rSCAN run on ordered W₀.₅Mo₀.₅Se₂ (P6̄m2), [11̄00]–[112̄0] shear strain: +2.4% finished: theoretical bandgap = 0.88 eV; vs observed: W0.5Mo0.5Se2 (monolayer, P63/mmc): optical gap 1.57 eV (monolayer, 300 K, photoluminescence)
LAK run on TiSnS₃Te (P3m1), +0.5% (0001) biaxial strain finished: theoretical bandgap = 0.00 eV
PBE run on ordered InGa₀.₅Al₀.₅O₃ (P6̄m2) finished: effective mass of electrons = 0.24 m_0
LDA run on wurtzite cadmium telluride finished: harmonic average of the effective mass of holes over crystal directions = 0.156 m_0; vs observed: CdTe (F-43m): hole mass 0.72 mₑ (of the heavy hole)
EAM (force field) run on ZrAg₅ (F4̄3m) finished: longitudinal wave velocity of the polycrystalline aggregate = 4.036 km s⁻¹, S-wave velocity of the polycrystalline material = 1.960 km s⁻¹, elastic-constant Debye temperature TD = 249.0 K
PBEsol run on Ni₃Al₂ (P4/mmm), +0.75% (001) biaxial strain finished: lattice strain Δd/d0 of the (001) planes = -0.915 %
r2SCAN run on GeScSbSe₄ (I4̄m2), -1.2% [001] uniaxial strain finished: total energy per atom referenced to zero strain = 1.419 meV atom⁻¹, applied uniaxial stress (σ > 0 for tension) = -1.559 GPa
PBEsol run on ordered Ga₀.₅Al₀.₅As₀.₅Sb₀.₅ (R3m), -3% (0001) biaxial strain finished: atomic volume = 24.6 Å^3/atom